Computed values

Task: estimate the HSE06+D3 result for HgI2 in Cmc21.
Answer: volume 37.4 Å³ per atom
In experiments on it, the volume is 40.75 Å³/atom (diffraction).

Task: estimate the DFT-r2SCAN result for ordered Cs0.5Rb0.5N3 in P4/m.
Answer: volume 20.3 Å³ per atom

Task: estimate the r²SCAN+rVV10 result for ZnIBr in Cc.
Answer: volume 32.5 Å³ per atom

Q: What does DFT-r2SCAN give for LaPt3Al2 in P6/mmm?
A: The volume is 18.1 Å³ per atom.

Q: What does DFT-r2SCAN give for LiNi2ZnB2 in Amm2?
A: The volume is 10.2 Å³ per atom.

Task: estimate the DFT-r2SCAN result for Zr2Tl2Pb5C in P-3m1.
Answer: volume 25.4 Å³ per atom

Task: estimate the DFT-PBE result for TeO2 (tellurium dioxide) in P21/c.
Answer: volume 17.0 Å³ per atom
When TeO2 (P41212) is measured, the volume is 14.66 Å³/atom (diffraction).

Task: estimate the DFT-r2SCAN result for FrMgF3 in Pm-3m.
Answer: volume 15.5 Å³ per atom

Q: What does DFT-PBEsol give for UFe2SiC in Cmcm?
A: The volume is 12.5 Å³ per atom.

Task: estimate the DFT-r2SCAN result for Nd4Ti4O9Se5 in P4/mmm.
Answer: volume 17.4 Å³ per atom

Q: What does DFT-r2SCAN give for Zr3Zn in P4/mmm?
A: The volume is 21.0 Å³ per atom.

Task: estimate the DFT-r2SCAN result for Li2Ba2MoO6 in C2/m (NM calculation).
Answer: volume 13.2 Å³ per atom

Task: estimate the DFT-PBEsol result for In2Sb in P-3m1.
Answer: volume 28.1 Å³ per atom

Q: What does r²SCAN+rVV10 give for NaScAs2O7 in C2?
A: The volume is 12.9 Å³ per atom.

Task: estimate the DFT-r2SCAN result for SrPt4Ge4 in I4/m.
Answer: volume 19.7 Å³ per atom

Q: What does DFT-r2SCAN give for ScHf2Ti5N8 in I4/mmm?
A: The volume is 10.3 Å³ per atom.

Task: estimate the r²SCAN+rVV10 result for K3PO2S2 in Pnma.
Answer: volume 22.2 Å³ per atom

Q: What does DFT-HSE06 give for Zn2As2O7 (zinc pyroarsenate) in C2/m?
A: The volume is 12.0 Å³ per atom.
In the lab, Zn2As2O7 (C2/c) shows a volume of 12.13 Å³/atom (240 K, diffraction).

Q: What does DFT-r2SCAN give for Ca2O in R-3m?
A: The volume is 21.4 Å³ per atom.

Q: What does DFT-PBE give for half-Heusler TaIrGe?
A: The volume is 18.2 Å³ per atom.

Q: What does DFT-r2SCAN give for LiIr2Al in Fm-3m?
A: The volume is 12.7 Å³ per atom.

Task: estimate the DFT-r2SCAN result for Li2PtSn in F-43m.
Answer: volume 15.7 Å³ per atom

Q: What does DFT-PBEsol give for CaAuZnP2 in P3m1?
A: The volume is 19.1 Å³ per atom.

Q: What does r²SCAN+rVV10 give for TaSbO4 in C2/c?
A: The volume is 13.3 Å³ per atom.
In the lab, TaSbO4 (Pnna) shows a volume of 13.37 Å³/atom (diffraction).